{"formula": "Al5GaSe6", "case": "two-dimensional structure", "xc": "PBE", "calculated band gap [eV]": 2.05}
{"formula": "antifluorite Mg2Ge", "sg": "Fm-3m", "case": "(311) surface, 5.8 Å film", "xc": "PBEsol+D3(BJ)", "surface energy γ [J m⁻²]": 1.49}
{"formula": "TiZnTe4", "sg": "P2/m", "xc": "r2SCAN", "N(E) within ~0.4 eV of E_F [states/eV per atom]": 0.415}
{"formula": "BN", "sg": "P-6m2", "xc": "rSCAN", "calculated smallest valence-to-conduction band gap at the same k-point [eV]": 5.017, "measured": "BN (hexagonal (layered), P63/mmc): smallest direct gap = 6.42 eV (film, 300 K, photocurrent excitation spectroscopy)"}
{"formula": "CdSe", "case": "slab model of the (10-10) surface, film thickness ~15 Å", "xc": "PBEsol", "valence band maximum below the vacuum level [eV]": 5.68}
{"formula": "YCoGa5", "sg": "P4/mmm", "case": "Ni(Co) center, 1 out of 4", "xc": "PBE", "N(E) within ~0.4 eV of E_F [states/eV per atom]": 0.353}
{"formula": "Zr2Si", "sg": "I4/mcm", "case": "Ga(Si) center, 1 out of 8", "xc": "PET-OMAD-S (machine-learned potential)", "substitution energy E_sub [eV]": 0.97}
{"formula": "Ga2AlAs3", "sg": "P3m1", "case": "(11-20) facet, 6.0 Å thick film", "xc": "LDA", "remark": "doubtful: it includes the strain energy of another functional's geometry", "surface energy γ [J m⁻²]": 0.89}
{"formula": "ZrSnSe4", "sg": "C2/m", "case": "sheet, 2 layers", "xc": "r2SCAN", "workfunction [eV]": 6.10}
{"formula": "ScGe2SbSe5", "sg": "P3m1", "case": "two-dimensional structure, thickness 1 layer", "xc": "PBE", "remark": "doubtful: it includes the strain energy of another functional's geometry", "formation energy [eV atom⁻¹]": -0.62}
{"formula": "Zr8CN7", "sg": "P-1", "xc": "PBE", "N(E) within ~0.4 eV of E_F [states/eV per atom]": 0.314}
{"formula": "Cd6Se3TeS2", "sg": "Cm", "xc": "Stillinger-Weber (force field)", "G_VRH [GPa]": 31.61, "Hill Young's modulus E_H [GPa]": 79.32, "maximum phonon frequency at Γ (simulation cell) [1/cm]": 354.9, "mixing energy relative to Cd2SeTe and Cd2SeS in the R3m structure [meV per atom]": 1.508}
{"formula": "C49 ZrSi2", "xc": "LDA", "remark": "doubtful: it includes the strain energy of another functional's geometry", "formation energy [eV atom⁻¹]": -0.75, "measured": "formation enthalpy = -162 kJ/mol"}
{"formula": "ScGe2SbTe5", "sg": "P3m1", "case": "Vac(Sb)^× center, periodic cell with 36 atoms", "xc": "rev-vdW-DF2", "average outward displacement of the defect's nearest neighbors [Å]": -0.101, "max. displacement of host atoms [Å]": 0.214}
{"formula": "TiPdSi2", "sg": "Pmn2_1", "xc": "PET-MAD-S 1.6 (machine-learned potential)", "remark": "without LO-TO splitting", "highest phonon wavenumber at q = 0 (without LO–TO splitting) [1/cm]": 377}
{"formula": "GeSi3", "sg": "R3m", "case": "Vac(Si)^× center (next to 1 Ge and 3 Si), periodic cell with 28 atoms", "xc": "PBEsol", "average outward displacement of the defect's nearest neighbors [Å]": -0.254, "max. displacement of host atoms [Å]": 0.432}
{"formula": "PbMgSeTe", "sg": "R3m", "case": "Vac(Te)^× center, periodic cell with 28 atoms", "xc": "r2SCAN+rVV10", "calculated E_LUMO − E_HOMO [eV]": 0.714}
{"formula": "K2HgO2", "sg": "I4/mmm", "xc": "HSE06@PBE", "calculated smallest valence-to-conduction band gap at the same k-point [eV]": 3.792}
{"formula": "Ti2TaNbRu4", "sg": "R-3m", "case": "Zr(Nb) center, 1 out of 4", "xc": "PET-OMat-S (machine-learned potential)", "substitution energy E_sub [eV]": -0.84}
{"formula": "Na2PdAs2", "sg": "Cmcm", "case": "(100) facet, 9.0 Å thick film", "xc": "PBE", "mean nearest-neighbor separation [Å]": 2.692, "film thickness t from the outermost nuclear positions [Å]": 8.498, "minimum nearest-neighbour distance [Å]": 2.466}
{"formula": "Si3C2Ge", "sg": "P3m1", "xc": "GFN1-xTB (tight binding)", "N(E) within ~0.4 eV of E_F [states/eV per atom]": 0.123}
{"formula": "Ge2TeSe", "sg": "R3m", "xc": "PBEsol", "calculated smallest valence-to-conduction band gap at the same k-point [eV]": 0.413}
{"formula": "L11 NiCu", "sg": "R-3m", "case": "(10-10) facet, 3.6 Å thick film", "xc": "AM05", "N(E) within ~0.2 eV of E_F [states/eV per atom]": 1.395, "spin polarization P close to the Fermi level [%]": -68.79, "highest spin moment of any atom [μB]": 0.592}
{"formula": "Ga2Al2As3P", "sg": "Pm", "xc": "PBE0@PBE", "calculated band gap [eV]": 2.43}